Computed values

Formula; Symmetry; Case; Method; Remark; Result; measured
hexagonal WO3; P6/mmm; +3.38% shear strain between [1-100] and [0001]; PBEsol; doubtful; directionally averaged hole effective mass (harmonic mean) 1.861 m_0; -
C6H6N2OSe2; P2_1, monoclinic; -; AK13; doubtful; directionally averaged hole effective mass (harmonic mean) 3.045 m_0; -
Zr3Pb2O8; C2/m, monoclinic; -; HLE16; -; directionally averaged hole effective mass (harmonic mean) 1.004 m_0; -
Mg4TiSnO8; P-1; -1.5% biaxial strain in the (001) plane, other dimensions held; r2SCAN; doubtful; directionally averaged hole effective mass (harmonic mean) 2.053 m_0; -
ordered Y2S0.5Se2.5; C2/m, monoclinic; -; r2SCAN; -; directionally averaged hole effective mass (harmonic mean) 0.634 m_0; -
In2MgSiO6; R-3, rhombohedral; on the lattice of MgY2SiO6; PBEsol; -; "directionally averaged hole effective mass (harmonic mean) 2.171 m_0; G_Hill 87.39 GPa; E_VRH 220.3 GPa; second-order elastic constant C11 314.1 GPa; second-order elastic constant C12 120.7 GPa"; -
HfTi3O8; C2/m; -; AM05; -; directionally averaged hole effective mass (harmonic mean) 2.510 m_0; -
Ac2MgO4; I4/mmm, tetragonal; -; N12; -; "directionally averaged hole effective mass (harmonic mean) 1.559 m_0; G_Hill 80.82 GPa; E_VRH 203.8 GPa; second-order elastic constant C11 255.9 GPa; second-order elastic constant C12 66.38 GPa"; -
ordered CsCuCdSe1.5S0.5; Cm, monoclinic; +2.25% uniaxial strain along [100], other dimensions held; PBEsol; -; "directionally averaged hole effective mass (harmonic mean) 1.206 m_0; E_strained − E_unstrained 1.529 meV atom⁻¹; axial stress under uniaxial loading (tensile positive) 0.762 GPa"; -
Al2YScO6; P-3m1, trigonal; -; r2SCAN; -; directionally averaged hole effective mass (harmonic mean) 1.193 m_0; -
Zn4O3S; I-42m, tetragonal; +0.8% uniaxial strain along [110]; PBEsol; -; "directionally averaged hole effective mass (harmonic mean) 0.371 m_0; E_strained − E_unstrained 0.252 meV atom⁻¹; axial stress under uniaxial loading (tensile positive) 0.814 GPa"; -
bismuth scandium oxide; R3m, rhombohedral; -; PBEsol; -; directionally averaged hole effective mass (harmonic mean) 2.572 m_0; -
ordered Sn0.5Ge0.5S0.5Te0.5; Pm, monoclinic; +1.5% uniaxial strain along [010]; TPSS; -; directionally averaged hole effective mass (harmonic mean) 0.253 m_0; -
C3H4I2O2; P2_1/c, monoclinic; at 0.5 GPa; r2SCAN+D3(BJ)-ATM; -; directionally averaged hole effective mass (harmonic mean) 1.992 m_0; -
GeMg3O4; R-3m, rhombohedral; -; r2SCAN; doubtful; directionally averaged hole effective mass (harmonic mean) 4.004 m_0; -
TeAsI; P21/m; -1.2% biaxial strain in the (100) plane; GLLB-SC; -; directionally averaged hole effective mass (harmonic mean) 0.738 m_0; -
C3H5AuFN; P2_1/m, monoclinic; -; PBEsol+D3(BJ); doubtful; directionally averaged hole effective mass (harmonic mean) 2.540 m_0; -
C22H18B2; P2_1/c, monoclinic; -; r2SCAN+D4; doubtful; directionally averaged hole effective mass (harmonic mean) 3.162 m_0; -
ordered CdAl1.5Ga0.5Se4; C2, monoclinic; -; mBEEF; -; directionally averaged hole effective mass (harmonic mean) 0.537 m_0; -
HgZn2Te3; P1, triclinic; -1.2% uniaxial strain along [001]; PBEsol; doubtful: the gap is so narrow that the bands may be inverted; directionally averaged hole effective mass (harmonic mean) 0.296 m_0; -
ordered In0.75Al0.25P0.75As0.25; Cm, monoclinic; +1.2% biaxial strain in the (010) plane; PBEsol; -; "directionally averaged hole effective mass (harmonic mean) 0.147 m_0; E_strained − E_unstrained 2.925 meV atom⁻¹; average in-plane stress (σxx + σyy)/2 (tensile > 0) 1.572 GPa"; -
Ca3CdS4; Pmmm; -; HSE06; doubtful; directionally averaged hole effective mass (harmonic mean) 0.736 m_0; -
AlNa2H5; P4/mmm, tetragonal; -; N12; -; "directionally averaged hole effective mass (harmonic mean) 0.963 m_0; G_Hill 10.19 GPa; E_VRH 26.88 GPa; second-order elastic constant C11 52.51 GPa; second-order elastic constant C12 0.23 GPa"; -
Rb2TeBr2Cl2I2; C2/m, monoclinic; -; r2SCAN; -; directionally averaged hole effective mass (harmonic mean) 1.134 m_0; -
magnesium metagermanate ilmenite; -; -; PBEsol; -; directionally averaged hole effective mass (harmonic mean) 1.959 m_0; -
PdSeBr; C2/m, monoclinic; on the lattice of PdSBr; r2SCAN+rVV10; doubtful; directionally averaged hole effective mass (harmonic mean) 1.385 m_0; -
BiAsSe3; P2_1/m, monoclinic; -; r2SCAN; -; directionally averaged hole effective mass (harmonic mean) 0.445 m_0; -
AlB2N3; Cm; -; rev-vdW-DF2; doubtful; directionally averaged hole effective mass (harmonic mean) 1.088 m_0; -
CdSbO2F; P2_1/m, monoclinic; -1% uniaxial strain along [010]; rev-vdW-DF2; -; "directionally averaged hole effective mass (harmonic mean) 0.896 m_0; E_strained − E_unstrained 0.452 meV atom⁻¹; axial stress under uniaxial loading (tensile positive) -0.927 GPa"; -
InScTeS5; P1, triclinic; -; MS1; -; directionally averaged hole effective mass (harmonic mean) 1.444 m_0; -
2H-tungsten(IV) selenide; P6_3/mmc, hexagonal; +3.38% shear strain between [1-100] and [11-20]; r2SCAN; -; "directionally averaged hole effective mass (harmonic mean) 0.841 m_0; optical transition energy (median) 4.307 eV"; WSe2 (monolayer, P63/mmc): hole mass = 0.45 m_e (monolayer, temperature dependence of Shubnikov-de Haas oscillation amplitude)
InCu2BS4; I-4, tetragonal; -; PBEsol; doubtful; directionally averaged hole effective mass (harmonic mean) 0.443 m_0; -